## NiLaO₂ (P4/mmm), at p = 10 GPa
r2SCAN results
atomic volume: 12.4 Å3/atom

## Ca₄SeTe₃ (Cmmm)
PET-MAD-S 1.6 (machine-learned potential) results
atomic volume: 30.9 Å3/atom

## SnTi₂HfS₈ (P3m1), at p = 2 GPa
HSE06+D3 results
atomic volume: 20.2 Å3/atom

## In₂Ge₃S₃Te₃ (R3m)
r²SCAN+rVV10 results
atomic volume: 25.1 Å3/atom

## PbIrEu (P4/nmm), at p = 4 GPa
CHGNet 0.3.0 (machine-learned potential) results
atomic volume: 24.8 Å3/atom

## YLaRb₂O₄ (P2/m)
PBEsol results
atomic volume: 18.0 Å3/atom

## Ir₄Zr₄Si₃Ge (Pm), -4.5% strain applied along the [100] axis
HISS results
atomic volume: 15.6 Å3/atom

## Ca₄Au₄AsPBi₂ (P3m1)
r2SCAN results
atomic volume: 24.2 Å3/atom

## Ba3Sn2O7 (Cmmm), -1.6% biaxial strain in the (100) plane
MACE-MPA-0 (machine-learned potential) results
atomic volume: 16.2 Å3/atom

## Ni₂Pd (P3̄m1)
PBEsol results
atomic volume: 12.0 Å3/atom

## Na3CrH6 (C2/m), -1.5% biaxial strain in the (001) plane
SevenNet-l3i5 (machine-learned potential) results
atomic volume: 11.4 Å3/atom

## CrTi₆Sb₂ (Amm2), +2% strain applied along the [001] axis
PBEsol results
atomic volume: 17.2 Å3/atom

## SC16 gallium(III) arsenide, +0.8% (001) biaxial strain
r²SCAN+D3(BJ)-ATM results
atomic volume: 21.0 Å3/atom
measured: unstrained GaAs (F-43m): volume 22.59 Å³/atom (diffraction)

## Zn₃MgSe₄ (P4̄m2)
HSE06 results
atomic volume: 23.9 Å3/atom

## MgAu₃ (I4/mmm), +1% strain applied along the [001] axis
r2SCAN results
atomic volume: 17.3 Å3/atom
measured: unstrained MgAu3 (Cmcm): volume 16.92 Å³/atom (diffraction)

## Pb₂SO (Pmma)
r2SCAN results
atomic volume: 21.7 Å3/atom

## CoRu₃WSi₅ (P4mm)
HSE06 results
atomic volume: 12.2 Å3/atom

## Al₄CoNb₂ (Cm), treated as non-magnetic
PBEsol results
atomic volume: 15.1 Å3/atom

## Sn₂TaS₆ (R3̄)
rVV10 results
atomic volume: 23.3 Å3/atom

## Pb₂InPd₉ (P3̄m1)
PET-OMat-S (machine-learned potential) results
atomic volume: 17.1 Å3/atom

## SrH₄O₂Br₂ (C2/m)
MACE-MPA-0 (machine-learned potential) results
remark: doubtful: it relaxed to a cell whose proportions differ from the given one's by over 8%
atomic volume: 21.1 Å3/atom

## ZnGeAs2 (R3m)
PBEsol results
atomic volume: 22.6 Å3/atom
measured: ZnGeAs2 (I-42d): volume 22.40 Å³/atom (diffraction)

## MoWNb (C2/m), at p = 4 GPa
PBEsol results
atomic volume: 15.9 Å3/atom

## Sb2Te3 (R-3c), +1% uniaxial strain along [1-100]
PBEsol results
atomic volume: 34.6 Å3/atom
measured: unstrained Sb2Te3 (R-3m): volume 31.97 Å³/atom (302 K, diffraction)

## SnIr₂Cr (Fm3̄m)
r2SCAN results
atomic volume: 15.6 Å3/atom

## SeO₂ (selenium(IV) oxide) (Pmc2₁), +0.75% (100) biaxial strain
r²SCAN+D3(BJ) results
atomic volume: 14.2 Å3/atom
measured: unstrained SeO2 (P42/mbc): volume 14.58 Å³/atom (139 K, diffraction)

## C₁₆H₁₀CdN₄O₂ (P1̄)
HSE06+D3 results
atomic volume: 10.3 Å3/atom

## Zn₂Hg₄CdBeTe₈ (Cm), at p = 4 GPa
PBEsol results
atomic volume: 28.8 Å3/atom

## Y2Co4In3 (P-3m1)
PET-OMat-S (machine-learned potential) results
atomic volume: 17.8 Å3/atom

## Al₂In₃P₂N₂As (Pm), +2% strain applied along the [001] axis
SG4 results
atomic volume: 19.4 Å3/atom

## SnSr₃S (Pm3̄m)
PBEsol+SOC results
atomic volume: 34.8 Å3/atom

## SnZn4Se5 (I-4m2)
PET-MAD-S 1.6 (machine-learned potential) results
atomic volume: 25.2 Å3/atom